First-principles data

r²SCAN run on CsNbO3 (space group P4mm) finished: volume per atom = 18 Å³ per atom [measured: CsNbO3 (P21/c): volume 18.67 Å³/atom (diffraction)]
PBEsol run on LaLiTe2 (space group R-3m) finished: calculated electronic band gap = 0.9 eV
r2SCAN+D3(BJ) run on Bi2SeTe2 (space group Cm) finished: volume per atom = 33 Å³ per atom
MS-PBEl run on AsI3Zn3 (space group Pm) (remark: doubtful: it includes the strain energy of another functional's geometry) finished: enthalpy of formation = -0.4 eV atom⁻¹
r2SCAN+SOC run on Au2In2S3Se (space group C2) finished: conduction-band effective mass = 0.55 mₑ
GW (G₀W₀@PBEsol) run on ordered Cd0.5Hg0.25Mg0.25Te (space group Pmm2) finished: calculated direct band gap = 1.255 eV
LDA run on AlCuNiZn (space group F-43m) finished: volume per atom = 12 Å³ per atom
N12 run on B2NbO6Rb (space group R-3) finished: low-frequency dielectric constant = 13
r²SCAN run on Ag6Ga (space group C2/m) finished: volume per atom = 17 Å³ per atom
PBEsol run on Al9Ni2Ti (space group P-1) finished: near-Fermi-level density of states (DOS, window half-width ≈ 0.4 eV) = 0.474 states/eV per atom, isotropic shear modulus μ (Hill approximation) = 42.63 GPa, polycrystalline Young's modulus (Hill) = 113.2 GPa, Γ-point frequency of the computational cell's topmost phonon branch = 388.1 cm^-1, Voigt-Reuss-Hill Poisson ratio ν_VRH = 0.328, polycrystalline P-wave velocity = 6.545 km s⁻¹
r²SCAN run on Sc2InAl3N6 (space group P-3m1), -0.8% biaxial strain in the (0001) plane finished: unit-cell edge length a = 3.027 Å, c-axis length = 14.99 Å, density = 5.161 g/cm3, mean nearest-neighbour distance = 2.113 Å, minimum distance from Sc to its nearest neighbors = 2.200 Å, distance from scandium to the furthest atom in its first coordination sphere = 2.201 Å
HSE12s run on BaF6Pd (space group Fm-3m) finished: calculated electronic band gap = 5.3 eV
r2SCAN+SOC run on LaGeS (space group P4/nmm) finished: enthalpy of formation = -1.6 eV atom⁻¹
AM05 run on ordered HfSe0.5S0.5 (space group Imma) finished: volume per atom = 18 Å³ per atom
r²SCAN run on Co2LaSiSn (space group I4mm) finished: lowest optical phonon frequency at Γ (imaginary shown as negative) = 125.0 cm^-1
r2SCAN-L run on P2Rb4Sn (space group R-3m) finished: enthalpy of formation = -0.2 eV atom⁻¹